Simulation summary

| Formula | Symmetry | Case | expt. | Functional | Remark | Volume [Å³/atom] |
|---|---|---|---|---|---|---|
| L12 La3In | - | ε_biax = -2% in the (110) plane | unstrained La3In (Pm-3m): volume = 32.88 Å³/atom (diffraction) | GGA-PBE | - | 31.9 |
| stishovite (silica) | - | - | volume = 7.79 Å³/atom (diffraction) | SevenNet-l3i5 (machine-learned potential) | - | 8.0 |
| TaInSe2 | P-6m2 | - | - | r²SCAN | - | 23.9 |
| ZrZn3 | P63/mmc | - | - | PET-MAD-S 1.6 (machine-learned potential) | - | 15.9 |
| TaNbSb2 | P1 | P1 atomic arrangement | - | GGA-PBEsol | - | 20.7 |
| YbMn2Sb2 | P-3m1 | ε_biax = -2% in the (0001) plane | unstrained YbMn2Sb2 (P-3m1): volume = 26.35 Å³/atom (diffraction) | SevenNet-l3i5 (machine-learned potential) | - | 25.4 |
| CuCoS2 | R-3m | - | - | PET-OMat-S (machine-learned potential) | - | 13.8 |
| silicon carbide (SiC) | Pmma | - | SiC (R3m): volume = 10.36 Å³/atom (diffraction) | r²SCAN | - | 10.6 |
| TiWN2 | P-6m2 | pressurized to 4 GPa | - | r²SCAN | - | 9.7 |
| yttrium oxytelluride (Y2O2Te) | I4/mmm | ε_biax = +1% in the (001) plane | - | CHGNet 0.3.0+D3(BJ) (machine-learned potential) | - | 18.8 |
| Mo3ReS6Se2 | P3m1 | - | - | GFN1-xTB (tight binding) | doubtful: it relaxed to a cell whose proportions differ from the given one's by over 8% | 18.2 |
| TlNiO2 | P63/mmc | - | - | PBE+U | - | 14.0 |
| Al3GaO6 | R3 | - | - | PET-MAD-S 1.6 (machine-learned potential) | - | 8.8 |
| BaCl2 | P-62m | - | BaCl2 (Fm-3m): volume = 32.95 Å³/atom (diffraction) | GGA-PBE | - | 30.4 |
| Fe2CoPd | P4/mmm | - | - | EAM (force field) | - | 12.4 |
| PtPd2NiGe4 | Pm | ε_biax = -0.75% in the (001) plane | - | PET-OMat-S (machine-learned potential) | - | 15.9 |
| Cu4BN2Cl | P4/mmm | - | - | GGA-PBEsol | - | 11.8 |
| Cd2ZnSTe2 | P3m1 | - | - | r2SCAN+D3(BJ) | - | 29.0 |
| LaYTaNbO8 | P2 | - | - | GGA-PBEsol | - | 12.8 |
| TaNbC | P3m1 | -1% strain applied along the [1-100] axis | - | GGA-PBEsol | - | 13.6 |
| HfTi3Si4 | Pmmm | - | - | SCAN | - | 15.2 |
| TaWO4 | P-421m | +3% strain applied along the [100] axis | - | GGA-PBEsol | - | 11.5 |
| KLaZr2O6 | Amm2 | - | - | GGA-PBE | - | 14.5 |
| HgHfNSb | P3m1 | - | - | PET-MAD-S 1.6 (machine-learned potential) | - | 24.7 |